Computed values

According to HSE06 + SOC, the InP₀.₆₂₅As₀.₃₇₅/Cd₀.₆₈₇₅Zn₀.₃₁₂₅Se heterojunction, (110) orientation, at the in-plane lattice constant of GaSb has a hole barrier from InP0.625As0.375 into Cd0.6875Zn0.3125Se of 0.623 eV, a calculated bandgap of InP0.625As0.375 of 0.579 eV and a calculated bandgap of Cd0.6875Zn0.3125Se of 1.39 eV.

At the r2SCAN level, the dizirconium silicide/SiGe(100) interface shows an interface energy of 0.913 J/m2.

According to r²SCAN+rVV10, Y₃TaO₇(100) (C222₁)/cesium bromide (110) (Pm3̄m) has an ideal work of separation (W_sep) of 0.713 J/m2, a d_min (film–substrate) of 2.71 angstrom and a potential step due to the interface dipole of -0.208 eV.

At the r²SCAN+rVV10 with HSE06 band edges level, a tin monoxide/zirconium nitride chloride van der Waals heterostructure (remark: this method failed a lab check: barrier for holes) shows a hole barrier from ZrNCl into SnO of -1.31 eV.

According to r²SCAN+rVV10, iridium(001) on top of orthorhombic perovskite-type lanthanum indate (100) has an interfacial distance of 1.54 angstrom.

At the r2SCAN level, amorphous SiO2/HfO2 with an oxide layer of 50% Pr and 50% V (remark: a learned potential made the glass) shows a ΔVth of -0.285 V, an added thickness of 3.18 angstrom and a per-cation energy referenced to the corresponding crystalline oxide of -0.464 eV.

According to r²SCAN+rVV10, a tin monoxide/tin disulfide van der Waals heterostructure has an interface binding energy of 10.6 meV/Å², an interlayer distance of 3.87 angstrom and an interface dipole barrier of -0.0688 eV.

According to r²SCAN+rVV10, CsCl-type thorium monotelluride has a mean atomic volume of 28.4 Å3/atom. In the lab, it shows a volume of 28.02 Å³/atom (diffraction).

At the r²SCAN+rVV10 with HSE06 band edges level, copper scandium oxide (112̄0) (P6₃/mmc) on a barium antimonate (101̄2) (P3̄1m) substrate shows a hole barrier from CuScO₂ into BaSb₂O₆ of 3.20 eV and an electron barrier from BaSb₂O₆ into CuScO₂ of 1.99 eV.

According to r²SCAN+rVV10, PtSn₂(110) (Fm3̄m)/titanium nitride (100) (Fm3̄m) has an ideal work of separation (W_sep) of 1.02 J/m2, a d_min (film–substrate) of 2.68 angstrom and a work function difference (PtSn₂ minus TiN) of 1.72 eV.

According to r2SCAN, ScSe5 (Cmcm) has an E_f of -0.69 eV atom⁻¹.

According to r2SCAN, the yttrium/boron arsenide (001) interface has an interface energy of -2.09 J/m2.

According to r²SCAN+rVV10, ZrSSe on WSSe has an interface binding energy of 15.8 meV/Å², an interlayer distance of 3.51 angstrom and an interface dipole barrier of 0.112 eV.

At the r²SCAN+rVV10 with HSE06 band edges level, a gold(110) (Fm3̄m) contact to lithium orthoniobate (110) (I4̄3m), lattice match 2 (remark: this method failed a lab check: a barrier's change between two metals on one substrate) shows a Schottky barrier height for electrons of 2.18 eV and a Schottky barrier height for holes of 3.30 eV.

According to r2SCAN, Zr₂IrZn (Fm3̄m, cubic) has a mean atomic volume of 18.1 Å3/atom.

According to r²SCAN+rVV10, ZrPtGe(001) (Pnma)/copper(111) (Fm3̄m) has an ideal work of separation (W_sep) of 3.10 J/m2, a d_min (film–substrate) of 2.42 angstrom and a work function difference (ZrPtGe minus Cu) of -0.383 eV.

According to r²SCAN+rVV10, lanthanum monosulfide (100) (Fm3̄m)/cadmium tin phosphide (100) (I4̄2d) has a d_min (film–substrate) of 2.82 angstrom and a potential step due to the interface dipole of -3.03 eV.

At the r²SCAN+rVV10 level, titanium nitride (100) (Fm3̄m)/tungsten disilicide (001) (I4/mmm), lattice match 2 shows an ideal work of separation (W_sep) of 1.98 J/m2, a d_min (film–substrate) of 1.87 angstrom and a work function difference (TiN minus WSi₂) of -1.81 eV.

According to HSE06 + SOC, Si0.59375Ge0.40625/Si0.125Ge0.875 on Ge0.90625Sn0.09375(001) has an electron barrier from Si₀.₅₉₃₇₅Ge₀.₄₀₆₂₅ into Si₀.₁₂₅Ge₀.₈₇₅ of 0.489 eV, a hole barrier from Si₀.₅₉₃₇₅Ge₀.₄₀₆₂₅ into Si₀.₁₂₅Ge₀.₈₇₅ of -0.221 eV, a calculated bandgap of Si₀.₅₉₃₇₅Ge₀.₄₀₆₂₅ of 0.360 eV and a calculated bandgap of Si₀.₁₂₅Ge₀.₈₇₅ of 0.627 eV.

At the HSE06 + SOC level, Mg0.1875Zn0.8125O/Mg0.0625Cd0.125Zn0.8125O on GaN(0001) shows an electron barrier from Mg₀.₁₈₇₅Zn₀.₈₁₂₅O into Mg₀.₀₆₂₅Cd₀.₁₂₅Zn₀.₈₁₂₅O of -0.491 eV, a calculated bandgap of Mg₀.₁₈₇₅Zn₀.₈₁₂₅O of 2.84 eV and a calculated bandgap of Mg₀.₀₆₂₅Cd₀.₁₂₅Zn₀.₈₁₂₅O of 2.19 eV.

At the r²SCAN+rVV10 level, silver(110) (Fm3̄m)/scandium vanadate (101) (I4₁/amd) shows a d_min (film–substrate) of 2.34 angstrom and a potential step due to the interface dipole of 0.572 eV.

According to r²SCAN+rVV10 with HSE06 band edges, a pentatungsten trisilicide (100) (I4/mcm) contact to BaAgSb(101̄0) (P6₃/mmc) (remark: this method failed a lab check: a barrier's change between two metals on one substrate) has a Schottky barrier height for electrons of 0.261 eV and a Schottky barrier height for holes of 0.0937 eV.

At the r2SCAN level, RaCu₂O₂ (I4₁/amd, tetragonal) shows a theoretical density of 7.32 g/cm^3, a formation energy with respect to competing phases of -19 meV per atom and a cohesion energy of 4.41 eV atom⁻¹.

According to r²SCAN+rVV10, Ge₈Te₇Se (R3m, rhombohedral) has a total magnetic moment per atom of 0.00 μB per atom.